Calculated properties

Experiment gives CdSnP2 (I-42d) a band gap of 1.23 eV (77 K, direct, A transition, photoluminescence). CdSnP<sub>2</sub> chalcopyrite (on the r2SCAN+rVV10 structure) was studied in B3LYP, where its calculated smallest valence-to-conduction band separation at the same k-point equals 1.40 eV. Experimentally, InSb (F-43m) has a shear modulus of 22.1 GPa (isotropic average of measured elastic constants), a Young's modulus of 61.9 GPa (zincblende, isotropic polycrystal average), a Poisson's ratio of 0.298 (isotropic average of measured elastic constants), a C11 of 66.7 GPa (300 K) and a C12 of 35.9 GPa. Within r²SCAN+D3, InSb is found to have an isotropic shear modulus of 22.8 GPa, an effective isotropic Young modulus Y of 58.6 GPa, an isotropic transverse contraction ratio of 0.285, a C<sub>11</sub> of 65.5 GPa, a C<sub>12</sub> of 35.4 GPa and a C<sub>13</sub> of 35.4 GPa.